Simulation summary

## Ta2NbW5C2N6 (I4mm)
PBE results
theoretical band-gap energy: 0.00 eV

## Mg3SbAs (Pmm2)
PBE0 results
theoretical band-gap energy: 1.71 eV

## ordered Ga0.5Al0.5N (R-3m)
rSCAN results
theoretical band-gap energy: 2.62 eV

## indium titanium fluoride (InTiF4) (P-43m), (110) surface, 7.2 Å slab
PBEsol results
remark: doubtful: the gap is so narrow that the bands may be crossed or inverted
theoretical band-gap energy: 0.08 eV

## ordered AlSb0.25As0.75 (P-43m)
r2SCAN results
theoretical band-gap energy: 1.08 eV

## ramsdellite manganese dioxide (Pnma)
HSEsol results
remark: not the ground state
theoretical band-gap energy: 3.11 eV
lab value: MnO2 (β, P42/mnm): band gap 0.26 eV

## barium aluminum titanium oxide (BaAl2TiO6) (R-3)
r2SCAN results
theoretical band-gap energy: 3.72 eV

## Sn2Zr2Sr3BaO12 (I4mm)
PBEsol results
theoretical band-gap energy: 2.63 eV

## Pd-Pb compound PdPb2 (I4/mcm), (101) surface, 8.9 Å slab
r2SCAN results
theoretical band-gap energy: 0.00 eV
lab value: bulk PdPb2 (I4/mcm): band gap 0 eV (a metal, no gap)

## rock-salt mercury sulfide (Fm-3m)
PBEsol results
theoretical band-gap energy: 0.00 eV
lab value: HgS (α (cinnabar, hexagonal), P3121): band gap 2.0 eV

## LuNbSe6 (Pm), sheet, 2 layers
vdW-DF-C09 results
theoretical band-gap energy: 0.00 eV

## Ge2Si (100) (Pmn21), hydrogen-terminated film, 7.8 Å thick
HSE06 results
theoretical band-gap energy: 1.92 eV

## lanthanum nickel germanide (LaNi2Ge2) (I4/mmm), (100) surface, 8.3 Å slab
PBE results
theoretical band-gap energy: 0.00 eV
lab value: bulk LaNi2Ge2 (I4/mmm): band gap 0 eV (a metal, no gap)

## ZrHf2Se2S3Te, two-dimensional crystal
LDA results
remark: doubtful: the gap is so narrow that the bands may be crossed or inverted
theoretical band-gap energy: 0.13 eV

## 2H-tin disulfide (P-3m1)
HSE06@PBE results
theoretical band-gap energy: 2.29 eV
lab value: band gap 2.2 eV (n-type)

## orthorhombic lanthanum tantalate
HSE06@PBE results
theoretical band-gap energy: 5.28 eV

## yttrium scandium nitride (YSc2N3) (I4/mmm), (110) surface, 9.3 Å slab
RPBE results
remark: doubtful: so small a gap may close between the k-points
theoretical band-gap energy: 0.05 eV

## α-cristobalite silica (100), 5.0 Å slab
HSE06@PBE results
theoretical band-gap energy: 7.62 eV
lab value: bulk SiO2 (α-quartz, P3121): band gap 8.9 eV

## platinum dialuminide, (110) surface slab, about 8 Å thick, with gallium in place of the outermost aluminum
PBEsol results
theoretical band-gap energy: 0.00 eV

## zinc metasilicate (Cm)
HSE06 results
theoretical band-gap energy: 2.83 eV

## Nb2Cr2CN (P21/m), (010) surface, 9.1 Å film
HSE06 results
remark: doubtful
theoretical band-gap energy: 0.00 eV

## ordered HgS0.5Se0.5 (11-20) (P3m1), 8.5 Å slab
HSE06 results
theoretical band-gap energy: 1.64 eV

## BiSbSeTe2 (R3m), two-dimensional crystal, layer count 3
PBE+D3 results
theoretical band-gap energy: 0.33 eV

## Ga3In3As5P (Cm)
HSE06 results
theoretical band-gap energy: 0.59 eV